Calculated properties

DFT-r2SCAN gives MgZnSiO4 in Imma, orthorhombic a bulk modulus of 201 GPa.

DFT-r2SCAN gives NbV2O3 in P4/mmm, tetragonal a bulk modulus of 226 GPa.

r2SCAN+rVV10 gives Bi2Hg3TaF12 in P-1, triclinic a bulk modulus of 28 GPa.

DFT-r2SCAN predicts that Sr2AuScO4 in Pbcn has a bulk modulus of 91 GPa.

r2SCAN+rVV10 predicts that LiAlGe2As4 in I-4, tetragonal has a bulk modulus of 61 GPa.

r2SCAN+U predicts that Th2S3-type titanium sesquioxide in Pnma, orthorhombic has a bulk modulus of 209 GPa. Experiment gives it a bulk modulus of 258.3 GPa (powder, synchrotron X-ray diffraction under pressure).

DFT-PBEsol gives LuPd2Cu2 in Cmmm a bulk modulus of 146 GPa.

DFT-r2SCAN predicts that CuGe2O5 in Pmma, orthorhombic has a bulk modulus of 48 GPa.

r2SCAN+rVV10 gives CdIn2GeN4 in I-4 a bulk modulus of 155 GPa.

r2SCAN+rVV10 gives AgTaI6 in R-3, rhombohedral a bulk modulus of 24 GPa.

DFT-r2SCAN gives Cs4CdGa12Sb6P4 in R-3 a bulk modulus of 48 GPa.

DFT-PBEsol predicts that LiMgGa10O16 in C2221, orthorhombic has a bulk modulus of 181 GPa.

DFT-r2SCAN predicts that AlGeP in P3m1 has a bulk modulus of 83 GPa.

DFT-r2SCAN gives indium triiodide in C2/m, monoclinic a bulk modulus of 9 GPa.

DFT-r2SCAN gives Sc2TcCu in Fm-3m a bulk modulus of 119 GPa.

DFT-r2SCAN predicts that Ba3C6F5 in P3m1, trigonal has a bulk modulus of 91 GPa.

DFT-r2SCAN gives Ho6IrO12 in R-3 a bulk modulus of 163 GPa.

DFT-r2SCAN gives Na4Tl4Al6Si6O24BrF in P23, cubic a bulk modulus of 65 GPa.

DFT-r2SCAN gives NaC6 in P-6m2, hexagonal a bulk modulus of 110 GPa.

DFT-r2SCAN predicts that GeSi2O6 in P212121, orthorhombic has a bulk modulus of 17 GPa.

DFT-r2SCAN gives stannite CuZn2GaSe4 a bulk modulus of 67 GPa.

DFT-r2SCAN predicts that silicon dioxide in R-3c, rhombohedral has a bulk modulus of 139 GPa. As measured, SiO2 (P42/mnm) has a bulk modulus of 300 GPa (polycrystal, ultrasonic velocities and Archimedes density).

DFT-r2SCAN gives Sc3CoGa2Al9 in P4/mmm, tetragonal a bulk modulus of 99 GPa.

r2SCAN+rVV10 gives Ge4Te3Se in Pm a bulk modulus of 26 GPa.

DFT-r2SCAN gives Pd6Ag2P in Fm-3m, cubic a bulk modulus of 149 GPa.

DFT-r2SCAN gives MgZn2As2 in Ibca a bulk modulus of 64 GPa.

r2SCAN+rVV10 predicts that La16As2O16Te3Se2 in C2/m has a bulk modulus of 89 GPa.

DFT-r2SCAN gives LaCuZn12 in Fm-3c, cubic a bulk modulus of 98 GPa.

DFT-r2SCAN predicts that Cu2GeTe2S in Imm2, orthorhombic has a bulk modulus of 61 GPa.

r2SCAN+rVV10 gives HfZrCl8 in P2, monoclinic a bulk modulus of 13 GPa.

DFT-r2SCAN predicts that InPS4 in I-4, tetragonal has a bulk modulus of 22 GPa.

DFT-r2SCAN predicts that HgAl2SiSb4 in I-4, tetragonal has a bulk modulus of 54 GPa.